[r2SCAN] GdInO3 [P6_3cm] (remark: the magnetic order is undecided): largest local moment = 6.87 μB, spontaneous magnetization = 0.38 T, FM stabilisation energy against the most favourable competing order = -3 meV per magnetic atom
[HSE06] K2Hg3F8 [C2/m]: calculated band-gap energy = 3.76 eV
[r2SCAN] Sm2Ti2O7 [Fd-3m]: K_0 = 202 GPa [experimental value: bulk modulus 185.4 GPa (pyrochlore, single crystal, single-crystal high-pressure XRD)]
[r2SCAN] Fe3CoB4 [Pm]: largest local moment = 2.12 μB, spontaneous magnetization = 0.00 T, magnitude of the spin polarization at the Fermi level = 0.00 %, FM stabilisation energy against the most favourable competing order = -44 meV per magnetic atom
[r2SCAN] Pt3Cd2 [R32]: V/N = 19.9 Å^3/atom
[r2SCANh] BaMg3TiN4 [Cm]: formation energy per atom = -1.21 eV atom⁻¹
[r2SCAN] AuPO4 [C2/c]: formation energy per atom = -1.44 eV atom⁻¹
[r2SCAN] Na2Sr3Pd [Cmmm]: net spin moment = 0.00 μ_B/atom